DFT results

crystal; space group; case; functional; remark; result; expt.
ZrAuGe₂; No. 129; -; HSE06; -; volume 18.0 Å³ per atom; -
zinc-blende GaN; F-43m; +1.2% biaxial strain in the (110) plane; r2SCAN; -; volume 11.6 Å³ per atom; unstrained GaN (P63mc): volume 11.52 Å³/atom (diffraction)
ferroelectric LN; No. 161; -; PBEsol; without LO-TO splitting; top optical phonon 876 cm⁻¹; LiNbO3 (R-3): highest zone-centre phonon 738 cm⁻¹ (powder, Raman scattering)
zirconium oxide; No. 12; -; HSE06; -; computed band gap 5.74 eV; ZrO2 (phase not stated): band gap 5.8 eV
ordered In₀.₇₅Al₀.₂₅As₀.₅Sb₀.₅; No. 25; +1% axial strain in the [010] direction; r2SCAN; -; lowest optical phonon at the zone centre (negative if imaginary) 38.21 cm⁻¹; -
CrIn₂SbO₈; No. 65; in the unit cell of MoIn₂SbO₈; HSE06; -; net moment 0.08 μB per atom; -
BeCd₂Te₃; No. 9; -; PBEsol; -; "mean electronic relative permittivity 8.549; long-wavelength refractive index (mean over directions) 2.924"; -
phosphorus; No. 166; -; r²SCAN+D3(BJ); -; volume 25.6 Å³ per atom; P (Cmce): volume 19.03 Å³/atom (293 K, diffraction)
Ba₂LaNbO₆; No. 12; -; HSE06; -; lowest optical phonon at the zone centre (negative if imaginary) 61.47 cm⁻¹; -
NiRhAl₂; No. 156; in the unit cell of NiCuAl₂; PBEsol; -; "resistivity times mean free path, ρλ (in the basal plane) 7.362 10⁻¹⁶ Ω m²; resistivity times mean free path, ρλ (along c) 17.18 10⁻¹⁶ Ω m²"; -
ordered Hf₀.₅Ti₀.₅GaSb; No. 74; -; OFR2; -; energy of formation -0.35 eV per atom; -
wurtzite boron phosphide; -; +1.6% [0001] uniaxial strain, lateral dimensions fixed; LDA; -; "energy relative to the unstrained cell 3.797 meV/atom; uniaxial stress, positive in tension 7.366 GPa"; -
CoIr₃Sb₄Te₄; No. 146; biaxially strained by -1.2% in the (0001) plane; HSE06; -; computed band gap 1.10 eV; -
Cd4SnSSe4; R3m; -; rVV10; -; density of states within about 0.2 eV of the Fermi level 0.119 states/eV per atom; -
AgCd₂GaSe₂S₂; No. 42; -; PBEsol; -; volume 24.4 Å³ per atom; -
MgPbS₂; No. 12; -; MS1; -; volume 22.2 Å³ per atom; -
ordered Ga₀.₇₅Al₀.₂₅P₀.₂₅As₀.₇₅; No. 25; -; SCAN; doubtful: it includes the strain energy of another functional's geometry; energy of formation -0.46 eV per atom; -
CdAg₃; No. 187; -; HSE06; -; computed band gap 0.00 eV; -
cubic strontium chloride; -; -; r2SCAN; -; volume 28.5 Å³ per atom; volume 28.23 Å³/atom (diffraction)
infinite-layer SrCuO2; P4/mmm; +3.6% uniaxial strain along [110]; LAK; -; "density of states within about 0.2 eV of the Fermi level 0.190 states/eV per atom; mean Fermi velocity 6.505 10⁵ m/s; energy relative to the unstrained cell 13.24 meV/atom; uniaxial stress, positive in tension 9.103 GPa"; -
MgMoN₂; No. 194; biaxially strained by +3% in the (0001) plane; PBEsol; -; "lattice constant a 2.984 Å; lattice constant c 10.41 Å; density 6.138 g/cm³; mean distance to the nearest neighbour 2.148 Å; shortest distance from N to its first shell of neighbours 2.137 Å; longest distance from N to its first shell of neighbours 2.180 Å"; unstrained MgMoN2 (P63/mmc): a = 2.911, c = 10.55 Å (powder XRD)
Pb₃W₂N₆; No. 139; -; SevenNet-l3i5 (machine-learned potential); -; bulk modulus 111 GPa; -
pyrite-type SiO2; Pa-3; at 3 GPa; PBE0; -; computed band gap 7.55 eV; SiO2 (phase not stated) at ambient pressure: band gap 9.1 eV (298 K)
Ba₂PtO₄; No. 65; -; HSE06; -; volume 19.2 Å³ per atom; -
ZnY₂GeO₆; No. 148; -; PBEsol; -; bulk modulus 142 GPa; -
CdIn₂SnAs₄; No. 121; -; HSE06; -; computed smallest direct gap 0.323 eV; -
MgTi5; P-6m2; at 5 GPa; HSE03; -; lowest optical phonon at the zone centre (negative if imaginary) 54.29 cm⁻¹; -
ordered W₀.₅Mo₀.₅Pt; No. 139; in the unit cell of WMoRh₂; PBEsol; -; resistivity at 300 K 25.5 μΩ cm; -
MgCdZnTe2Se; C2; -; PBEsol; -; "longitudinal speed of sound in a polycrystal 3.628 km/s; transverse speed of sound in a polycrystal 1.773 km/s; elastic Debye temperature 191.9 K"; -
platinum monoxide; No. 131; -; PBEsol; -; volume 12.7 Å³ per atom; volume 12.34 Å³/atom (diffraction)
Cs₂TiCl₄Br₂; No. 12; in the unit cell of Cs₂HfCl₄Br₂; HSE06; -; computed band gap 3.22 eV; -
Ta4Zr2C3; P31m; -; AM05; -; computed band gap 0.00 eV; -